Crystal; Symmetry; System; expt.; Functional; Calculated Eg [eV]
α-Zr; P63/mmc; (10-11) surface, 12.1 Å film; bulk Zr (hexagonal, P63/mmc): band gap = 0 eV (a metal, no gap); LDA; 0.0
Pd2Pt2Te3SeS4; -; isolated sheet; -; HSE06@PBE; 1.9
cubic gallium(III) nitride; -; -; band gap = 3.3 eV (cubic); PBE; 1.5
ordered PbSe0.5Te0.5; R-3m; (11-20) surface plane, 4.5 Å slab; bulk PbSe0.5Te0.5 (alloy, Fm-3m): band gap = 0.3 eV (300 K, optical gap); r2SCAN; 1.6
Ga6AsN5; P31m; -; -; PBE; 1.0
bismuthinite (Bi2S3); Pnma; sheet, 2 layers; bulk Bi2S3 (orthorhombic, Pnma): band gap = 1.3 eV; HSE06@PBE; 2.0
GeSb2Se4; R3m; isolated sheet, 1L; -; HSE03; 0.2
Mg3Cd2BeZn2S8; Cmm2; -; -; PBEsol; 2.3
BCT-zinc(II) oxide; -; -; ZnO (P63mc): band gap = 3.3 eV (298 K); HSE06@PBE; 2.6
rock-salt RbH; Fm-3m; -; band gap = 4.91 eV (powder, optical transmission); HSE06@PBE; 3.9
Li2TaNbO6; R3; -; -; PBE; 3.5
In2SSe; Cm; -; -; HSE06+D3(BJ); 1.3
InGaAlP3; P3m1; (11-20) surface, 4.0 Å film; -; LDA; 2.0
Au2CuSn3; R-3c; (11-20) surface plane, 3.7 Å slab; -; PBEsol; 0.0
ZrSi2; Cmcm; (110) surface, 7.1 Å film; bulk ZrSi2 (Cmcm): band gap = 0 eV (metallic, no gap); PBEsol; 0.0
Nb2O5 (niobium(V) oxide); Pmmn; (010) surface plane, 6.4 Å slab; Nb2O5 (phase not stated): band gap = 3.4 eV (n-type); HSE06@PBE; 3.7
wurtzite boron phosphide; P63mc; (10-10) surface plane, 8.3 Å slab; bulk BP (zinc blende, F-43m): band gap = 2.0 eV; AM05; 0.6
CoAl6; Immm; (010) surface plane, 7.5 Å slab; -; PBE; 0.0
InGa4P3As2; Cm; (010) surface plane, 4.0 Å slab; -; LDA; 1.6
ordered Sn0.5Si0.5O2; Cmmm; (010) surface plane, 12.8 Å slab; -; SCAN; 2.1
AgPt3Au2; C2; (100) surface, 4.6 Å film; -; r2SCAN; 0.0
In; -; (110) film, about 15 Å thick; -; r2SCAN; 0.0
HfGe3O8; C2/m; -; -; HSE06@PBE; 4.1
PdNiGe; P3m1; (11-20) surface, 6.1 Å film; -; PBE; 0.0
MoRh; P-6m2; (11-20) surface plane, 6.9 Å slab; bulk MoRh (phase not stated): band gap = 0 eV (a metal, no gap); PBEsol; 0.0
Sn3GeTeS3Se4; -; isolated sheet; -; HSEsol; 0.9
TiW; Cmmm; (010) surface, 11.4 Å film; -; PBEsol; 0.0
SiGeN2O; Cc; -; -; PBE; 3.5
Sc2InN3; P21/m; -; -; LDA; 1.2
Cd2ZnS2Se; Imm2; (100) surface plane, 4.1 Å slab; -; HSE06; 3.2
HgTiN2; P3m1; -; -; HSE06; 2.0
Mn2Co2AlIn3; Fmmm; -; -; PBEsol; 0.0